Simulation summary

formula & symmetry & method & bulk modulus B$_0$ [GPa] & lab value \\
\hline
LiFeAlH$_6$ & R3, #146 & DFT-r2SCAN & 56 & - \\
NaCl-type lanthanum antimonide & - & r2SCAN+rVV10 & 57 & bulk modulus = 71.5 GPa (powder, high-pressure X-ray diffraction) \\
Ag2BeSnTe4 & I-42m & DFT-r2SCAN & 46 & - \\
PtVO$_4$ & Cmmm, #65 & DFT-r2SCAN & 266 & - \\